We ran BEEF-vdW on the (001) surface of EuGa (C2/m) (10.5 Å film) (remark: doubtful: it includes the strain energy of another functional's geometry) and found that its surface energy is 0.62 J/m².
When LuScAg4O8 (I-4, no. 82) is calculated with optB88-vdW (remark: doubtful: it includes the strain energy of another functional's geometry), the ΔE_mix vs. I41/a ScAg2O4 and I41/a LuAg2O4 is 2.129 meV atom⁻¹.
We ran HSEsol on the (1 0 0) surface of YGe (Pnma, no. 62) (film thickness 7.9 Å) (remark: doubtful: it includes the strain energy of another functional's geometry) and found that its surface energy is 1.74 J/m².
We ran r²SCAN on the (11-20) surface of Ta2VC2 (R-3m) (9.2 Å film) and found that its density of states N(E) averaged over approximately EF ± 0.2 eV is 0.581 states/eV per atom.
When a neutral La vacancy in La4Te7 (Cmm2) (33-atom cell, La-rich) is calculated with r²SCAN, the E_form is 5.20 eV.
We ran r2SCAN+D3(BJ) on InSb2Te4 (R-3m, no. 166) and found that its density of states N(E) averaged over approximately EF ± 0.2 eV is 0.421 states/eV per atom.
When a neutral vacant Hf site (Va_Hf) (next to 12 Al and 4 Hf) in Hf3WAl8 (Cm, no. 8) (36-atom simulation cell) is calculated with optB88-vdW, the density of states N(E) averaged over approximately EF ± 0.4 eV is 0.483 states/eV per atom.
We ran PET-OMat-S (machine-learned potential) on Li3SmBi2 (P-3m1, no. 164) and found that its volume per atom is 23.5 Å³/atom. Experimentally, Li3SmBi2 (P-3m1) has a volume of 22.88 Å³/atom (200 K, diffraction).
We ran GGA-PBEsol on Au substituting for Ni (Au_Ni) (13-fold site) in Fe3Co4Pt3Ni2 (Pm, no. 6) (sublattice concentration 1/6) and found that its energy of substitution is 0.60 eV.
When MgMnIn4Se8 (R3m) is calculated with PBEsol+DMFT (remark: not the ground state), the largest long-lived d-shell local moment in the paramagnetic state is 4.507 μB and the maximum instantaneous local moment of a d shell is 4.548 μB.
When the (010) surface of Cu2CdGeSSe3 (Cm) (12.0 Å film) is calculated with r2SCAN+D3(BJ), the surface energy is 0.73 J/m².
We ran HSE on the (0 1 0) surface of CdSiPAs (Cc, no. 9) (film thickness 8.1 Å) and found that its surface energy is 0.68 J/m².
We ran SOGGA11 on Sb6TeO12 (R-3) and found that its average electron effective mass is 2.03 m_e.
We ran SevenNet-0 (machine-learned potential) on SrCoSi (P4/nmm) (remark: doubtful: it relaxed to a cell whose proportions differ from the given one's by over 8%) and found that its B0 is 38 GPa.
We ran MS0 on the (0 1 0) surface of CsMgInAs2 (C2/m, no. 12) (film thickness 4.4 Å) and found that its ionization energy is 4.09 eV.
When Si substituting for In (Si_In) in ordered In0.25Ga0.75As (P3m1, no. 156) (sublattice concentration 1/4) is calculated with PBEsol+D3 (remark: doubtful: it includes the strain energy of another functional's geometry), the energy of substitution is 0.65 eV.
When Te substituting for S (Te_S) (site 4 of 4) in In3GaSe2S2 (P3m1, no. 156) (sublattice concentration 1/12) is calculated with HSE06+D3(BJ), the calculated largest gap near EF is 1.395 eV and the calculated occupied-unoccupied gap is 1.395 eV.
We ran HSE on Rb2ScInCl6 (R-3, no. 148) and found that its calculated largest gap near EF is 4.070 eV and its calculated occupied-unoccupied gap is 4.070 eV.
We ran r²SCAN on a neutral Al-on-In antisite defect (Al_In) in BeInAlSe4 (I-4, no. 82) (relative to the pure elements, supercell of 56 atoms) and found that its E_form is -0.71 eV.
We ran r²SCAN on Ti substituting for Zr (Ti_Zr) in ScHfZr2N (P2/m, no. 10) (sublattice concentration 1/12) and found that its lattice parameter a is 4.430 angstrom, its length of lattice vector b is 4.633 angstrom, its lattice parameter c is 4.535 angstrom, its doped-site bond distance d_avg, averaged over the 2 nearest neighbours is 2.134 angstrom and its ΔV_atom/V_atom is -1.150 %.
We ran r²SCAN on the (11-20) surface of CsLi2BiBr6 (R-3, no. 148) (film thickness 10.4 Å) and found that its electron affinity χ is 3.77 eV.
We ran GGA-PBEsol on Cs2RbMnO4 (Imm2, no. 44) and found that its volume per atom is 22.1 Å³/atom.
We ran r²SCAN on Fe7Ni (P4/mmm, no. 123) and found that its density of states N(E) averaged over approximately EF ± 0.4 eV is 0.837 states/eV per atom, its spin polarization around the Fermi energy is -65.55 % and its max. atomic spin moment ms is 2.658 μB.
We ran GGA-PBEsol on NbCo2Ni (R-3m, no. 166) and found that its lattice parameter a is 5.113 angstrom, its lattice parameter c is 18.52 angstrom, its ρ_calc is 9.600 g/cm^3, its average nearest-neighbor distance is 2.463 angstrom and its shortest nearest-neighbor distance is 2.419 angstrom.